DFT results

Task: estimate the r2SCAN+rVV10 result for HfSeI in P42/mmc.
Answer: bulk modulus 47 GPa

Task: estimate the r²SCAN result for ordered ZnSe$_{0.5}$S$_{0.5}$ in P-4m2, no. 115.
Answer: density 4.76 g/cm³, energy above competing phases 10 meV/atom and cohesive energy 3.00 eV/atom

Task: estimate the r²SCAN result for the (12-32) facet of AlCoFe$_{6}$ in R-3m, no. 166.
Answer: surface energy 2.51 J/m²

Task: estimate the r2SCAN+rVV10 result for Sc$_{4}$SiS$_{2}$ in Cmcm, no. 63.
Answer: volume 19.1 Å³ per atom

Task: estimate the r²SCAN result for an isolated Ag solute atom in PdNiSi$_{2}$ in P2$_{1}$/m, no. 11.
Answer: heat of solution of Ag 1.08 eV, heat of solution of Ag at saturation 1.08 eV and change of volume by one atom of Ag 4.2 Å³

Measurements on Sc5Si3 (P63/mcm) find a density of 3.3 g/cm³ (Mn5Si3 type).
Q: What does r2SCAN+rVV10 give for Sc$_{5}$Si$_{3}$ in P6$_{3}$/mcm, no. 193?
A: The density is 3.29 g/cm³, the energy above competing phases is -90 meV/atom, the cohesive energy is 5.26 eV/atom and the states at Fermi level is 0.59 per eV per atom.

When As2Se3 (amorphous) is measured, the optical gap is 1.8 eV (bulk glass). When As2Se3 (phase not stated) is measured, the smallest direct gap is 2.0 eV (single crystal, 300 K, optical absorption).
Task: estimate the HSE result for As2Se3 in C2/m.
Answer: theoretical least direct gap 1.14 eV and theoretical band gap with spin-orbit coupling 1.03 eV

As measured, Mn5SiB2 (I4/mcm) has a saturation moment per atom of 0.7662 μB (polycrystal, 5 K, SQUID magnetometry).
Q: What does r²SCAN give for Mn$_{5}$SiB$_{2}$ in I4/mcm, no. 140?
A: The largest atomic moment is 2.39 μB, the magnetisation is 1.39 T, the size of the spin polarisation at Fermi level is 45 % and the lead of parallel spins over the best other order is 56 meV per magnetic atom.

Task: estimate the HSE result for Cd$_{3}$TeS$_{2}$ in Fdd2, no. 43.
Answer: theoretical least direct gap 1.67 eV

Q: What does r²SCAN give for C$_{i}$ in Fe$_{2}$Sr$_{2}$OSe$_{2}$F$_{2}$ in I4/mmm, no. 139?
A: The binding energy of one added C atom is -3.73 eV, the volume that one added C atom takes up is 17.9 Å³ and the change of the cell's net moment with one C atom added is 2 μB.

Task: estimate the r2SCAN+rVV10 result for ScPrSi in I4/mmm, no. 139.
Answer: volume 24.7 Å³ per atom

In the lab, SnFeCu2Se4 (I-42m) shows a density of 5.6 g/cm³ (tetragonal).
Q: What does r²SCAN give for stannite-type SnFeCu$_{2}$Se$_{4}$?
A: The density is 5.58 g/cm³, the energy above competing phases is 28 meV/atom and the cohesive energy is 3.59 eV/atom.

Q: What does HSEsol give for Be$_{8}$FeGe$_{3}$Si$_{4}$P$_{16}$ in I-4, no. 82?
A: The density is 2.97 g/cm³ and the energy above competing phases is 60 meV/atom.

In experiments on GdNiSO7H3 (Pnma), the volume is 10.25 Å³/atom (223 K, diffraction).
Task: estimate the r2SCAN+U result for GdNiSO$_{7}$H$_{3}$ in Pnma, no. 62.
Answer: volume 10.2 Å³ per atom

Q: What does r2SCAN+rVV10, without spin-orbit coupling, averaged at 300 K, over all directions give for GaSr$_{2}$SbO$_{6}$ in C2/m, no. 12?
A: The mean hole mass is 1.59 mₑ.

Q: What does r²SCAN give for Ir$_{3}$Nd$_{5}$ in I4/mcm, no. 140?
A: The volume is 25.1 Å³ per atom.